DFT results

At the HSE06 level, the La3Au4Sn2(010) surface [C2/m] (d_slab = 7.0 Å) shows a work function of 3.7 eV.
At the evGW0@PBEsol level, W2SeTe3 [P21/m] shows a calculated smallest direct gap of 1.197 eV.
At the HSE06 level, Ti substituting for V in CaVO2 [C2/m] (1 in 8) shows a calculated widest gap near the Fermi level of 1.853 eV, a calculated gap between filled and empty levels of 1.853 eV and a largest spin moment on one atom of 2.374 μB.
At the PBEsol level, a neutral vacant N site (Va_N) (site 7 of 7) in Ga4Al4N7P [Cm] (simulation box of 32 atoms) (remark: doubtful) shows a net spin moment of the cell of 0.498 μB and a largest spin moment on one atom of 0.028 μB.
At the LAK level, YScCTe [P63mc] shows a density of states within about 0.4 eV of the Fermi level of 0.150 states/eV per atom.
At the r²SCAN level, a neutral Sc-on-Pd antisite in ScPdNiGa [F-43m] (32-atom cell) shows a density of states within about 0.4 eV of the Fermi level of 0.587 states/eV per atom.
At the HISS level, the PbSnO3(11-20) surface [R-3c] (d_slab = 11.6 Å) shows a calculated band gap of 3.1 eV. Measurements on bulk PbSnO3 (Fd-3m) find a band gap of 2.8 eV (powder, UV-vis diffuse reflectance).
According to rVV10, a two-dimensional crystal of ordered Hf0.4Zr0.6Se2 [C2/m] (1L) has an electron affinity of 5.2 eV.
According to LDA, Cu4NiAgAl6 [I4/mmm] has a density of states within about 0.4 eV of the Fermi level of 0.232 states/eV per atom.
At the r²SCAN level, the NaInSi2O6(001) surface [C2/c] (d_slab = 10.3 Å) shows an electron affinity of 4.2 eV.
According to PBEsol, Ba6MoWO12 [R-3] (remark: doubtful) has a hole mass (harmonic mean over directions) of 3.950 m_e.
At the r²SCAN level, a neutral vacant vanadium site (Va_V) in HfVMn4 [F-43m] (simulation box of 24 atoms) (remark: doubtful) shows a density of states within about 0.4 eV of the Fermi level of 0.938 states/eV per atom, a spin polarisation near the Fermi level of -4.08 %, a net spin moment of the cell of 26.5 μB and a largest spin moment on one atom of 2.575 μB.
At the MACE-MPA-0 (machine-learned potential) level, TiMoAl4 [Imma] shows an energy of formation of -0.3 eV/atom.
At the PBEsol level, As at the Si position (As_Si) in AlB2-type YSi2 (1/24 substitution) shows a density of states within about 0.4 eV of the Fermi level of 0.508 states/eV per atom.
According to PBEsol, the (001) surface of La5Ga2 [C2/c] (8.7 Å film) has a calculated band gap of 0.0 eV.
According to PBEsol, the (010) surface of Cs2Ge3Te5 [C2/m] (8.7 Å film) has an ionization energy of 4.2 eV.
According to HSE06, Ag at the Ni position (Ag_Ni) in PtNi2Cu5 [Pbam] (1/8 substitution) has a density of states within about 0.4 eV of the Fermi level of 0.361 states/eV per atom.
According to PBEsol, the ZrRhGe(010) surface [Pnma] (d_slab = 4.0 Å) has a work function of 4.5 eV.
At the r²SCAN level, Ag8Ge [I4/mmm] shows an energy of formation of 0.1 eV/atom.
According to PET-MAD-S 1.6 (machine-learned potential), RhCu3Ga3 [P63/m] has a bulk modulus of 124 GPa.
At the LDA level, the (100) surface of VPd5 [Cmmm] (3.8 Å film) (remark: doubtful: it includes the strain energy of another functional's geometry) shows a surface energy of 2.3 J/m2.
At the PET-OMat-S (machine-learned potential) level, a neutral vacant Ni site (Va_Ni) (site 4 of 5) in Mn3FeNi12 [Cmmm] (32-atom simulation cell, with respect to the elemental phases) shows a defect formation energy of 1.8 eV.
At the optB88-vdW level, V5Pd7 [C2/m] (remark: doubtful: it includes the strain energy of another functional's geometry) shows an energy of formation of -0.2 eV/atom.
According to r²SCAN, Zn at the Al position (Zn_Al) in 3C-AlN (1/27 substitution) has a substitution energy of 4.8 eV.
At the PBEsol level, ordered SnTe0.5Se0.5 [P4/mmm] (remark: doubtful: the cell and its end members may not have kept one structure) shows an energy of mixing from SnTe and SnSe in the Fm-3m structure of 32.37 meV/atom.
According to rev-vdW-DF2, a neutral vacant Sn site (Va_Sn) in Ag2AuSn [P4/mmm] (simulation box of 32 atoms) has a density of states within about 0.4 eV of the Fermi level of 0.317 states/eV per atom.
According to r²SCAN, a neutral vacant Sr site (Va_Sr) (site 2 of 2) in Sr3TiFe2O9 [P-3m1] (45-atom simulation cell, with respect to the elemental phases) (remark: doubtful) has a defect formation energy of 8.8 eV.
At the r2SCAN+SOC level, Ti8Co2PdSb4 [C2] shows a density of states within about 0.4 eV of the Fermi level of 0.856 states/eV per atom.
At the PBEsol level, an erbium-for-tin substitution in ilmenite cadmium metastannate [R-3, rhombohedral] (1 in every 8 substituted) shows a lattice constant a of 5.505 Å, a lattice constant c of 14.94 Å, a mean distance from the doped site to its 6 nearest neighbours of 2.174 Å and a change in volume per atom of 0.718 %.
According to HSE06, the FePt8(100) surface [I4/mmm] (d_slab = 8.3 Å) has a density of states within about 0.2 eV of the Fermi level of 0.487 states/eV per atom, a spin polarisation near the Fermi level of -9.74 % and a largest spin moment on one atom of 3.821 μB.
According to r2SCAN+rVV10, Sc at the Zn position (Sc_Zn) (site 2 of 2) in 4H-ZnS (1/16 substitution) has a substitution energy of -0.5 eV.
At the r²SCAN level, the ZnVO3(010) surface [Cmcm] (d_slab = 5.1 Å) shows a largest spin moment on one atom of 0.754 μB.